DFT results

According to HSE06+D3(BJ), trigonal PtTi₂S₆ [P3̄m1] (at the lattice parameters of Hf₂PtS₆) has a calculated band gap of 0.73 eV.
According to DFT (PBEsol), RbIBr2 [R-3m] has a mean electron mass of 0.82 m_e.
At the mBEEF level, PuRhAl [P-62m] (remark: not the ground state) shows a net moment of 1.78 μB/atom.
According to DFT (r2SCAN), monoclinic NbLaMg₂O₆ [C2/m] has an energy of formation of -3.07 eV/atom.
According to PET-OMat-S (machine-learned potential), trigonal Al₂Fe₃Si [P3̄m1] has a volume of 11.3 Å³/atom.
At the WC level, hexagonal cadmium(II) telluride shows a hole mass (harmonic mean over directions) of 0.163 m_e. Experiment gives CdTe (F-43m) a hole mass of 0.72 mₑ (of the heavy hole).
According to Tersoff (force field), hexagonal ordered Si₀.₅Ge₀.₅ [P6̄m2] (under biaxial strain of -0.75% in the (101̄0) plane) (remark: without LO-TO splitting) has a top optical phonon of 513 cm-1. As measured, Si0.5Ge0.5 (diamond-type random alloy, Fd-3m) has a highest zone-centre phonon of 490 cm⁻¹ (film, 300 K, Raman scattering).
At the HSE06+BSE level, rhombohedral tellurium(VI) oxide [R3̄c] (-2.4% [0001] uniaxial strain) shows a binding energy of the lowest direct exciton of 0.383 eV and a refractive index at 589 nm with excitons of 2.180.
According to DFT (LDA), cubic strontium hexafluorozirconate [Fm3̄m] (remark: doubtful) has a hole mass (harmonic mean over directions) of 5.774 m_e.
According to DFT (r2SCAN), D0a Ni₃Mo (under biaxial strain of +1.6% in the (001) plane) has a calculated band gap of 0.00 eV.
At the DFT (r2SCAN) level, ScZrNO2 [I212121] shows a hole mass (harmonic mean over directions) of 0.988 m_e.
At the DD-r²SCANH level, orthorhombic AgH₂OCl [Pmma] (under biaxial strain of +2% in the (001) plane) shows an onset of strong absorption (10 per μm) of 6.411 eV, a reflectance at 589 nm of 6.645 %, a refractive index at 589 nm of 1.695, an extinction coefficient at 589 nm of 0.000, a refractive index at 193 nm of 2.098 and an extinction coefficient at 193 nm of 0.154.
At the DFT (PBEsol) level, rhombohedral TaBiBa₂O₆ (external pressure of 6 GPa) (remark: without LO-TO splitting) shows a top optical phonon of 798 cm-1.
At the rev-vdW-DF2 level, 1T-tantalum(IV) selenide [P3̄m1] shows a density of states within about 0.2 eV of the Fermi level of 0.514 states/eV per atom, a mean Fermi velocity of 5.335 10⁵ m/s, a shear modulus (Hill average) of 30.99 GPa, a Young's modulus (Hill average) of 75.01 GPa, an elastic constant C11 of 140.1 GPa and an elastic constant C12 of 24.61 GPa.
According to DFT (PBEsol), monoclinic MnCuNaSe₂ [Cm] (under biaxial strain of +1.6% in the (001) plane) (remark: doubtful) has a hole mass (harmonic mean over directions) of 0.350 m_e.
According to DFT (PBEsol), tetragonal CuPt₁₂Ti₃ [P4/mmm] has an elastic constant C33 of 368.8 GPa, an elastic constant C44 of 136.8 GPa, a Poisson's ratio (Hill average) of 0.315, a longitudinal speed of sound in a polycrystal of 4.770 km/s, a transverse speed of sound in a polycrystal of 2.481 km/s and an elastic Debye temperature of 337.8 K.
At the DFT (PBEsol) level, rhombohedral thallium(I) hexafluoroantimonate [R3̄] (remark: without LO-TO splitting) shows a top optical phonon of 599 cm-1.
At the DFT (PBEsol) level, tetragonal dialuminum trisulfide [I4₁md] shows an elastic constant C13 of 12.44 GPa, an elastic constant C33 of 53.30 GPa, an elastic constant C44 of 21.06 GPa, a Poisson's ratio (Hill average) of 0.242, a longitudinal speed of sound in a polycrystal of 5.174 km/s and a transverse speed of sound in a polycrystal of 3.018 km/s.
At the PET-OMAD-S (machine-learned potential) level, cubic BiAgSr₂ [Fm3̄m] shows an energy of formation of -0.63 eV/atom.
According to DFT (PBEsol), rhombohedral GeSb₂Se₂Te₂ [R3̄m] has a density of states within about 0.2 eV of the Fermi level of 0.429 states/eV per atom.
According to DFT (PBEsol), orthorhombic In₂IrBa [Cmcm] (under biaxial strain of -1% in the (001) plane) has a calculated band gap of 0.00 eV.
At the hybrid DFT (HSE06) level, cubic Ru₄Co₈Nb₃Hf [Pm3̄m] shows a density of states within about 0.4 eV of the Fermi level of 0.603 states/eV per atom, a spin polarisation near the Fermi level of 24.01 % and a largest spin moment on one atom of 1.923 μB.
According to WC, tetragonal RhYC [P4₂/mmc] has a calculated band gap of 0.00 eV.
At the hybrid DFT (HSE06) level, hexagonal Al₃Ru [P6₃/mmc] shows a density of states within about 0.2 eV of the Fermi level of 0.205 states/eV per atom.
At the MS0 level, SnGePb10 [P3m1] shows a density of states within about 0.4 eV of the Fermi level of 0.258 states/eV per atom.
According to LAK, hexagonal Al₄Pd₂Sc₃ [P6̄] has a density of states within about 0.2 eV of the Fermi level of 0.329 states/eV per atom.
According to DFT (LDA), B2 strontium monoxide has a volume of 14.1 Å³/atom. When SrO (Fm-3m) is measured, the volume is 17.01 Å³/atom (diffraction).
According to DFT (PBEsol), Pb5ZnSe3Te3 [P3m1] has an energy of formation of -0.39 eV/atom.
According to hybrid DFT (HSE06), rhombohedral Ba₂TlKBr₆ [R3] has a calculated band gap of 5.24 eV.
At the vdW-DF-cx level, hexagonal Ru₂B₃ [P6₃/mmc] (external pressure of 5 GPa) shows a density of states within about 0.2 eV of the Fermi level of 0.203 states/eV per atom.
According to MACE-MPA-0 (machine-learned potential), rhombohedral Al₄Pt₂W [R3̄m] has an elastic constant C44 of 85.96 GPa, a highest zone-centre vibration of the computed cell of 338.4 cm⁻¹, a Poisson's ratio (Hill average) of 0.302, a longitudinal speed of sound in a polycrystal of 5.350 km/s, a transverse speed of sound in a polycrystal of 2.850 km/s and an elastic Debye temperature of 379.5 K.
At the rVV10 level, rhombohedral C₄Cl₃CoO₄Sn [R3] shows a lowest optical phonon at the zone centre (negative if imaginary) of 53.27 cm⁻¹.